Within optB88-vdW, TiWTe8 in P422 (remark: without LO-TO splitting) is found to have a top zone-centre optical mode of 215 cm^-1.
Within LDA, TaH2 in Fm-3m (remark: without LO-TO splitting) is found to have a top zone-centre optical mode of 1339 cm^-1.
Within MACE-MPA-0 (machine-learned potential), Si3Sn in P-4m2 (+0.8% biaxial strain in the (001) plane) (remark: without LO-TO splitting) is found to have a top zone-centre optical mode of 392 cm^-1.
ordered ZnSe0.5Te0.5 in P3m1 was studied in PBEsol+D3 (remark: without LO-TO splitting), where its top zone-centre optical mode equals 224 cm^-1.
diamond cubic Sn ([001] axis strained uniaxially by +0.8%) was studied in PBE (remark: without LO-TO splitting), where its top zone-centre optical mode equals 173 cm^-1. Measurements on Sn (diamond cubic (alpha-Sn), Fd-3m) find a highest zone-centre phonon of 198 cm⁻¹ (film, 300 K, Raman spectroscopy).
ordered InTe0.5S0.5 in Ima2 was studied in PET-OMat-S (machine-learned potential) (remark: without LO-TO splitting), where its top zone-centre optical mode equals 284 cm^-1.
Z phase (NbCrN) was studied in PET-MAD-S 1.6 (machine-learned potential) (remark: without LO-TO splitting), where its top zone-centre optical mode equals 623 cm^-1.
Within WC, B2AsSb in P-4m2 (remark: without LO-TO splitting) is found to have a top zone-centre optical mode of 674 cm^-1.
LiNbO3-type MgSiO3 was studied in MACE-MPA-0 (machine-learned potential) (remark: without LO-TO splitting), where its top zone-centre optical mode equals 823 cm^-1. When MgSiO3 (R-3) is measured, the highest zone-centre phonon is 802 cm⁻¹ (powder, 293 K, Raman spectroscopy).
Within PET-OMat-S (machine-learned potential), Lu2CuGa8 in P4/mmm (remark: without LO-TO splitting) is found to have a top zone-centre optical mode of 209 cm^-1.
ordered LaSb0.25P0.75 in Pm-3m was studied in PET-MAD-S 1.6 (machine-learned potential) (remark: without LO-TO splitting), where its top zone-centre optical mode equals 184 cm^-1.
Within PET-OMAD-S (machine-learned potential), Cd3Ag3AsP2 in P-6 (remark: without LO-TO splitting) is found to have a top zone-centre optical mode of 249 cm^-1.
Within CHGNet 0.3.0 (machine-learned potential), La2FeScO6 in P4/mmm (remark: without LO-TO splitting) is found to have a top zone-centre optical mode of 802 cm^-1.
Within PET-OMat-S (machine-learned potential), Ge3N4 in P31c (remark: without LO-TO splitting) is found to have a top zone-centre optical mode of 850 cm^-1. In the lab, Ge3N4 (Fd-3m) shows a highest zone-centre phonon of 854 cm⁻¹ (polycrystal, Raman).
CuPt-ordered InP0.5As0.5 in R3m ([0001] axis strained uniaxially by -0.5%) was studied in r²SCAN (remark: without LO-TO splitting), where its top zone-centre optical mode equals 307 cm^-1.
Within Stillinger-Weber (force field), ordered ZnS0.25Se0.5Te0.25 in Amm2 (remark: without LO-TO splitting) is found to have a top zone-centre optical mode of 414 cm^-1.